{"formula": "tetragonal Fe1 Mn1 Ni3 Pd3", "sg": "P-4m2", "xc": "PET-OMat-S (machine-learned potential)", "compression modulus [GPa]": 161}
{"formula": "cubic Cl6 Na2 Ti1", "sg": "Fm-3m", "xc": "DFT (PBEsol)", "remark": "doubtful", "CBM effective mass [m_e]": 1.70}
{"formula": "rhombohedral ordered GaTe0.5Se0.5", "sg": "R3m", "xc": "r2SCAN+rVV10", "volume per atom [Å³/atom]": 27.5}
{"formula": "CsCl-type HfOs", "case": "+2% biaxial strain parallel to (111)", "xc": "rev-vdW-DF2", "volume per atom [Å³/atom]": 17.3, "measured": "unstrained HfOs (Pm-3m): volume 16.99 Å³/atom (diffraction)"}
{"formula": "cubic Cu4 Sc1 Y3", "sg": "Im-3m", "case": "+3% biaxial strain parallel to (001), zero out-of-plane strain", "xc": "r2SCAN meta-GGA", "average DOS within approximately ±0.2 eV of the Fermi level [states/eV per atom]": 0.624, "strain energy per atom [meV atom⁻¹]": 18.41, "half-trace of the in-plane stress tensor (compression negative) [GPa]": 4.735}
{"formula": "rhombohedral ordered InP0.25As0.75", "sg": "R3m", "xc": "DFT (PBE)", "calculated density [g cm⁻³]": 5.149, "avg. NN distance rNN [angstrom]": 2.641, "a [angstrom]": 4.338, "c-axis length [angstrom]": 42.46, "average distance from the In site to its 4 nearest neighbors [angstrom]": 2.656}
{"formula": "Fe3NiO6", "sg": "Pc", "xc": "PBE+U", "volume per atom [Å³/atom]": 10.3}
{"formula": "monoclinic Ge7 Si6 Sn1", "sg": "C2", "xc": "GFN1-xTB (tight binding)", "calculated lowest direct band-gap energy E_dir [eV]": 0.680}